With PET-OMat-S (machine-learned potential), we obtain for Fe3Hf (R-3m, rhombohedral) a lowest Γ-point phonon frequency excluding acoustic modes (imaginary reported as negative) of 58.10 cm^-1.
With DFT-PBEsol, we obtain for NaScF4 (sodium tetrafluoroscandate) (R-3m, rhombohedral) a volume of 12.1 Å³ per atom. Experiment gives NaScF4 (P31) a volume of 12.50 Å³/atom (293 K, diffraction).